Simulation summary

InAgSe₂ (space group R3̄m), +1% uniaxial strain along [11-20]
functional: DFT-PBEsol
density of states within about 0.2 eV of the Fermi level: 0.369 states/eV per atom
mean Fermi velocity: 4.725 10⁵ m/s
energy relative to the unstrained cell: 0.395 meV/atom
uniaxial stress, positive in tension: 0.693 GPa

CdCuHf (space group P6̄2m), on the lattice of HfCuZn
functional: v2-sregTM
density of states within about 0.2 eV of the Fermi level: 0.631 states/eV per atom

Ir₂SrO₆ (space group P3̄1m)
functional: TASK
density of states within about 0.2 eV of the Fermi level: 0.491 states/eV per atom
spin polarisation near the Fermi level: 50.38 %
largest spin moment on one atom: 0.597 μB

La2NiVO6 (space group R-3), at 1.5 GPa
functional: DFT (LDA)
density of states within about 0.2 eV of the Fermi level: 0.493 states/eV per atom
spin polarisation near the Fermi level: -98.19 %
largest spin moment on one atom: 1.282 μB

Ca5Au4Pb (space group P4/mmm)
functional: LAK
remark: doubtful
density of states within about 0.2 eV of the Fermi level: 0.517 states/eV per atom

AlV₃ (space group P6₃/mmc)
functional: HSEsol
density of states within about 0.2 eV of the Fermi level: 0.646 states/eV per atom

RuCo2CuAl4 (space group I4/mmm), +1.5% biaxial strain in the (001) plane, other dimensions held
functional: MS-PBEl
density of states within about 0.2 eV of the Fermi level: 0.342 states/eV per atom

InAgSeTe (space group R3m)
functional: LAK
density of states within about 0.2 eV of the Fermi level: 0.232 states/eV per atom

TiNbMo5 (space group Fmm2), +0.5% uniaxial strain along [010]
functional: DFT-PBEsol
density of states within about 0.2 eV of the Fermi level: 0.815 states/eV per atom
energy relative to the unstrained cell: 0.272 meV/atom
uniaxial stress, positive in tension: 1.233 GPa

LiMgPdSn-type CoFeCrGe, +0.8% biaxial strain in the (001) plane
functional: DFT (LDA)
density of states within about 0.2 eV of the Fermi level: 0.785 states/eV per atom
mean Fermi velocity: 1.339 10⁵ m/s
spin polarisation near the Fermi level: 96.90 %
largest spin moment on one atom: 1.580 μB
magnetocrystalline anisotropy (positive for an easy axis): -0.016 meV/atom
magnetocrystalline anisotropy per volume (positive for an easy axis): -0.232 MJ/m³

Al₂ZnCu₃ (space group P4/mmm)
functional: AM05
density of states within about 0.2 eV of the Fermi level: 0.212 states/eV per atom

Fe₂Mg₂Ge₂N (space group C2/m)
functional: MS-PBEl
density of states within about 0.2 eV of the Fermi level: 0.447 states/eV per atom

Cu₇Ni₂ (space group Immm)
functional: DFT-r2SCAN
density of states within about 0.2 eV of the Fermi level: 0.627 states/eV per atom

V₃B₄ (space group Immm), +4.5% shear strain between [001] and [010]
functional: SCAN+rVV10
density of states within about 0.2 eV of the Fermi level: 0.391 states/eV per atom

Ga₃Zn₅La₂ (space group P4̄m2)
functional: DFT-HSE06
remark: doubtful
density of states within about 0.2 eV of the Fermi level: 0.293 states/eV per atom

TmMn2Ge2 (space group I4/mmm), +1.5% biaxial strain in the (110) plane
functional: DFT-PBEsol
density of states within about 0.2 eV of the Fermi level: 2.350 states/eV per atom
spin polarisation near the Fermi level: -79.97 %
largest spin moment on one atom: 2.090 μB
energy relative to the unstrained cell: 4.783 meV/atom
mean in-plane stress, positive in tension: 3.406 GPa
lab value: unstrained TmMn2Ge2 (I4/mmm): ordered moment 6.63 μB (polycrystal, for Tm, 2 K, neutron powder diffraction)